Calculations on Sb (Pm-3m) (at 1 GPa) with PBEsol yield a cell volume per atom of 28 Å³ per atom. Experimentally, Sb (Pm-3m) at ambient pressure has a volume of 31.55 Å³/atom (diffraction). With PBE+D3(BJ), we obtain for NbSSe (P63mc) a cell volume per atom of 20 Å³ per atom. With LDA, we obtain for AgIn (C2/m, monoclinic) ((001)-plane biaxial strain: +3%) a cell volume per atom of 20 Å³ per atom. With PET-OMAD-S (machine-learned potential), we obtain for Co6ZnGeC2 (P4/mmm, tetragonal) ((001)-plane biaxial strain: +0.8%) a cell volume per atom of 10 Å³ per atom. With PET-OMat-S (machine-learned potential), we obtain for MnNbSn2 (P21, monoclinic) a cell volume per atom of 20 Å³ per atom. With PET-OMat-S (machine-learned potential), we obtain for MoAg (Cmmm, orthorhombic) ((001)-plane biaxial strain: -0.8%) a cell volume per atom of 16 Å³ per atom. With MACE-MPA-0+D3(BJ) (machine-learned potential), we obtain for TiSiO4 (F-43m, cubic) a cell volume per atom of 21 Å³ per atom. Calculations on NbRu3O8 (Cmmm, orthorhombic) (pressure: 2 GPa) with GFN1-xTB (tight binding) yield a cell volume per atom of 11 Å³ per atom. Calculations on delta-HfN with PBE yield a cell volume per atom of 12 Å³ per atom. Experiment gives it a volume of 11.53 Å³/atom (diffraction). With rVV10, we obtain for ZnSnN2 (P-6m2, hexagonal) a cell volume per atom of 16 Å³ per atom. With PET-OMat-S (machine-learned potential), we obtain for TaNbCo4 (R-3m, rhombohedral) a cell volume per atom of 13 Å³ per atom. With PBE, we obtain for LiO (P-62m, hexagonal) a cell volume per atom of 9 Å³ per atom. Measurements on LiO (P63/mmc) find a volume of 8.47 Å³/atom (diffraction).